Computed values

Within DFT (LDA), β-beryllium oxide (uniaxially strained by +4.5% along [100]) (remark: without LO-TO splitting) is found to have a highest-frequency Γ mode without LO–TO splitting of 978 cm^-1. In the lab, unstrained BeO (bromellite, P63mc) shows a highest zone-centre phonon of 1097 cm⁻¹ (Raman).
Within DFT-PBEsol, In2AgSrGe (#107) (remark: without LO-TO splitting) is found to have a highest-frequency Γ mode without LO–TO splitting of 205 cm^-1.
Within PET-OMat-S (machine-learned potential), HfIn2N3 (#164) (remark: without LO-TO splitting) is found to have a highest-frequency Γ mode without LO–TO splitting of 442 cm^-1.
NbTiSi2 (Pmn21) was studied in DFT-PBEsol (remark: without LO-TO splitting), where its highest-frequency Γ mode without LO–TO splitting equals 461 cm^-1.
Within DFT-PBEsol, ordered Ta0.5Nb0.5Mn (#123) (remark: without LO-TO splitting) is found to have a highest-frequency Γ mode without LO–TO splitting of 284 cm^-1.
Within SevenNet-l3i5 (machine-learned potential), PdFeZr4 (#123) (remark: without LO-TO splitting) is found to have a highest-frequency Γ mode without LO–TO splitting of 201 cm^-1.
BiGaO4 (#65) was studied in BEEF-vdW (remark: without LO-TO splitting), where its highest-frequency Γ mode without LO–TO splitting equals 637 cm^-1.
MgCs2GeCl6 (#225) (constrained to the Cs2CdGeCl6 lattice) was studied in DFT-r2SCAN (remark: without LO-TO splitting), where its highest-frequency Γ mode without LO–TO splitting equals 248 cm^-1.
ordered Mg0.5Hg0.5O (#166) was studied in optB88-vdW (remark: without LO-TO splitting), where its highest-frequency Γ mode without LO–TO splitting equals 626 cm^-1.
Within PET-MAD-S 1.6 (machine-learned potential), Sn3AgAu4 (#25) (remark: without LO-TO splitting) is found to have a highest-frequency Γ mode without LO–TO splitting of 172 cm^-1.
Within DFT-r2SCAN, ZnAu2GeTe4 (#82) (remark: without LO-TO splitting) is found to have a highest-frequency Γ mode without LO–TO splitting of 208 cm^-1.
Mg3Rh2PtIn3 (P-62m) was studied in DFT-PBEsol (remark: without LO-TO splitting), where its highest-frequency Γ mode without LO–TO splitting equals 315 cm^-1.
Within DFT-PBEsol, RuTa5 (#12) (remark: without LO-TO splitting) is found to have a highest-frequency Γ mode without LO–TO splitting of 205 cm^-1.
Within DFT-PBEsol, Fe2AlSi2 (P-3m1) (remark: without LO-TO splitting) is found to have a highest-frequency Γ mode without LO–TO splitting of 446 cm^-1.
GaCd2AgTe4 (#31) was studied in DFT-r2SCAN (remark: without LO-TO splitting), where its highest-frequency Γ mode without LO–TO splitting equals 202 cm^-1.
Within SevenNet-0 (machine-learned potential), TaPO (#14) (remark: without LO-TO splitting) is found to have a highest-frequency Γ mode without LO–TO splitting of 590 cm^-1.
Within DFT-r2SCAN, ordered Sn0.25Si0.75 (#166) (under biaxial strain of -3% in the (0001) plane) (remark: without LO-TO splitting) is found to have a highest-frequency Γ mode without LO–TO splitting of 493 cm^-1.
Within GFN1-xTB (tight binding), ordered InP0.75Sb0.25 (#160) (remark: without LO-TO splitting) is found to have a highest-frequency Γ mode without LO–TO splitting of 337 cm^-1.
BiInO2S (P4mm) (on the lattice of BiGaO2S) was studied in DFT-PBEsol (remark: without LO-TO splitting), where its highest-frequency Γ mode without LO–TO splitting equals 624 cm^-1.
Within DFT-PBEsol, Ni5Cr (#65) (remark: without LO-TO splitting) is found to have a highest-frequency Γ mode without LO–TO splitting of 297 cm^-1.
VMgGe (#129) (at 4 GPa) was studied in DFT-r2SCAN (remark: without LO-TO splitting), where its highest-frequency Γ mode without LO–TO splitting equals 311 cm^-1.
Within DFT-r2SCAN, CuTi5 (#65) (constrained to the V5Cu lattice) (remark: without LO-TO splitting) is found to have a highest-frequency Γ mode without LO–TO splitting of 324 cm^-1.
diamond (carbon) was studied in HISS (remark: without LO-TO splitting), where its highest-frequency Γ mode without LO–TO splitting equals 1430 cm^-1. In experiments on it, the highest zone-centre phonon is 1332 cm⁻¹ (diamond, single crystal, Raman).
AlInSbBi (#25) (under biaxial strain of -2.4% in the (010) plane) was studied in DFT (LDA) (remark: without LO-TO splitting), where its highest-frequency Γ mode without LO–TO splitting equals 308 cm^-1.
Within DFT-PBEsol, Al3ZnTi2 (#65) (remark: without LO-TO splitting) is found to have a highest-frequency Γ mode without LO–TO splitting of 341 cm^-1.
Within DFT-r2SCAN, Sn2Cu2Ca (#12) (uniaxially strained by -1% along [001]) (remark: without LO-TO splitting) is found to have a highest-frequency Γ mode without LO–TO splitting of 221 cm^-1.
Within HSE06+D3, BeSe (P4/nmm) (+0.5% uniaxial strain along [100]) (remark: without LO-TO splitting) is found to have a highest-frequency Γ mode without LO–TO splitting of 631 cm^-1. Experimentally, BeSe (F-43m) has a highest zone-centre phonon of 501 cm⁻¹ (film, Raman scattering).
Within DFT-PBEsol, BiAl2CuSe2 (#119) (remark: without LO-TO splitting) is found to have a highest-frequency Γ mode without LO–TO splitting of 355 cm^-1.
In4Sb3Bi (#215) (under biaxial strain of +1.5% in the (001) plane) was studied in MACE-MPA-0 (machine-learned potential) (remark: without LO-TO splitting), where its highest-frequency Γ mode without LO–TO splitting equals 166 cm^-1.
Within r2SCAN+rVV10, CrCu2Br6 (#148) (remark: without LO-TO splitting) is found to have a highest-frequency Γ mode without LO–TO splitting of 273 cm^-1.
MgHfFe4 (F-43m) was studied in HISS (remark: doubtful; without LO-TO splitting), where its highest-frequency Γ mode without LO–TO splitting equals 272 cm^-1.
Within DFT-HSE06, Ru3W (#221) (remark: without LO-TO splitting) is found to have a highest-frequency Γ mode without LO–TO splitting of 191 cm^-1.